{"compound": "antifluorite Na2S", "space_group": "Fm-3m", "system": "-0.8% biaxial strain in the (001) plane", "method": "RPBE", "atomic volume [Å^3/atom]": 24.9, "experiment": "unstrained Na2S (Fm-3m): volume 23.39 Å³/atom (diffraction)"}
{"compound": "Mo2S7SeW2", "space_group": "Cm, #8", "system": "+1.2% biaxial strain in the (100) plane", "method": "PET-OMat-S+D3(BJ) (machine-learned potential)", "atomic volume [Å^3/atom]": 18.2}
{"compound": "As3Cd4Cs", "space_group": "P4/mmm, #123", "method": "PET-MAD-S 1.6 (machine-learned potential)", "atomic volume [Å^3/atom]": 28.0, "experiment": "volume 27.29 Å³/atom (200 K, diffraction)"}
{"compound": "ordered PdSn0.5Ge0.5", "space_group": "Pmn21, #31", "system": "-3% uniaxial strain along [100]", "method": "r2SCAN meta-GGA", "atomic volume [Å^3/atom]": 17.7}
{"compound": "half-Heusler BiDyPt", "method": "MACE-MPA-0 (machine-learned potential)", "atomic volume [Å^3/atom]": 25.3}
{"compound": "4H-germanium", "system": "-4.5% biaxial strain in the (0001) plane", "method": "rSCAN", "atomic volume [Å^3/atom]": 21.3, "experiment": "unstrained Ge (Fd-3m): volume 22.63 Å³/atom (298 K, diffraction)"}
{"compound": "Al2S3", "space_group": "R-3c", "method": "GGA-PBEsol", "atomic volume [Å^3/atom]": 17.1}
{"compound": "BH8LiO7", "space_group": "P-1, #2", "method": "MACE-MPA-0+D3(BJ) (machine-learned potential)", "atomic volume [Å^3/atom]": 7.9}
{"compound": "BiNbI8", "space_group": "C2/m", "method": "PET-OMat-S+D3(BJ) (machine-learned potential)", "atomic volume [Å^3/atom]": 38.9}
{"compound": "CrHfN4Zr2", "space_group": "C2/m, #12", "method": "GGA-PBEsol", "atomic volume [Å^3/atom]": 10.9}
{"compound": "Al4CoNi2Pt", "space_group": "P4/mmm, #123", "method": "r2SCAN meta-GGA", "atomic volume [Å^3/atom]": 12.3}
{"compound": "Co3Fe2Ni3", "space_group": "P4mm, #99", "system": "-3% biaxial strain in the (001) plane", "method": "MACE-MPA-0 (machine-learned potential)", "atomic volume [Å^3/atom]": 10.9}
{"compound": "Cu2O", "space_group": "Pn-3m", "system": "+2.4% biaxial strain in the (110) plane", "method": "PBEsol+D3(BJ)", "atomic volume [Å^3/atom]": 12.4, "experiment": "unstrained Cu2O (Pn-3m): volume 12.97 Å³/atom (diffraction)"}
{"compound": "ordered Sn0.0625Ge0.9375", "space_group": "P3m1, #156", "method": "GFN1-xTB (tight binding)", "atomic volume [Å^3/atom]": 24.8}
{"compound": "Al2Co3Ni3", "space_group": "P-6m2, #187", "method": "DFT-LDA", "atomic volume [Å^3/atom]": 10.6}
{"compound": "Au2GeLa2Sn", "space_group": "P3m1, #156", "method": "rSCAN", "atomic volume [Å^3/atom]": 25.2}